Simulation summary

SnSc4GeSe2 in P2/m by AM05 => cell volume per atom 21 Å³/atom
Nb2C in P-3m1, +0.75% biaxial strain in the (10-10) plane by HSE => cell volume per atom 14 Å³/atom
C8H7BrO2Ru in P-1 by rVV10 => cell volume per atom 12 Å³/atom [measured: volume = 12.71 Å³/atom (298 K, diffraction)]
BaAl2O4 in P6322, +1.2% uniaxial strain along [0001] by rigid-ion Morse (force field) => cell volume per atom 15 Å³/atom [measured: unstrained BaAl2O4 (P6322): volume = 14.88 Å³/atom (diffraction)]
CrVZr4N6 in C2/m by HSE (remark: doubtful) => cell volume per atom 11 Å³/atom
MgCdZnSe3 in P63mc, at 1.5 GPa by PBEsol+U => cell volume per atom 25 Å³/atom
CdI3 in C2, +2.4% biaxial strain in the (100) plane by PET-MAD-S 1.6 (machine-learned potential) => cell volume per atom 47 Å³/atom
Cu3PdSr4 in Pmm2 by GGA-PBEsol => cell volume per atom 27 Å³/atom
AuPt6Cr in P4/mmm, antiferromagnetic order between adjacent (110) planes by GGA-PBEsol => cell volume per atom 15 Å³/atom
Pd2CaSiP in I4mm, -1% [100] uniaxial strain by PET-OMat-S (machine-learned potential) => cell volume per atom 17 Å³/atom
SnNa2Te3 in Cmc2_1 by r²SCAN => cell volume per atom 39 Å³/atom
Al2NiRu in P4/mmm by r²SCAN => cell volume per atom 13 Å³/atom
Zn2Co3 in P4/mmm by optPBE-vdW => cell volume per atom 12 Å³/atom
Heusler Pd2YSb by r²SCAN => cell volume per atom 19 Å³/atom
GaNiTa in P-62m by GGA-PBEsol => cell volume per atom 14 Å³/atom
VTaTi2Ge2 in Immm by GGA-PBEsol => cell volume per atom 16 Å³/atom
Sn4SSe3 in P4/mmm by GGA-PBEsol => cell volume per atom 26 Å³/atom
LaCuO3 in R-3c, +1% biaxial strain in the (0001) plane by GGA-PBEsol => cell volume per atom 11 Å³/atom [measured: unstrained LaCuO3 (R-3c): volume = 11.54 Å³/atom (diffraction)]
B3Al4As6Sb in Imm2 by r²SCAN => cell volume per atom 20 Å³/atom
MgTi3Ru4 in R-3m by HSE => cell volume per atom 14 Å³/atom
Al4Pt2Mn in R-3m by SOGGA => cell volume per atom 15 Å³/atom
Al4CuPtEu2 in Amm2 by SevenNet-l3i5 (machine-learned potential) => cell volume per atom 21 Å³/atom
Pb2BeMgP4 in I-4 by PBEsol0 => cell volume per atom 23 Å³/atom
Sc2LuLaSe6 in P3m1 by GGA-PBEsol => cell volume per atom 25 Å³/atom
monoclinic CoGe in C2/m by SevenNet-l3i5 (machine-learned potential) => cell volume per atom 13 Å³/atom
SmNaSe2 in R-3m by r²SCAN => cell volume per atom 27 Å³/atom
TaVCTe2 in P3m1 by r²SCAN+rVV10 => cell volume per atom 19 Å³/atom
SnIn in P-6m2 by LDA => cell volume per atom 25 Å³/atom
AlNi12Si3 in P4/mmm, +3% [001] uniaxial strain by GGA-PBEsol => cell volume per atom 11 Å³/atom
CH5NO2 in Pc, at 4 GPa by HSE06+D3 => cell volume per atom 7 Å³/atom
Pt4Cr3 in I4/mmm by GGA-PBEsol => cell volume per atom 13 Å³/atom
HfO in P-62m, -1% [11-20] uniaxial strain by r²SCAN => cell volume per atom 12 Å³/atom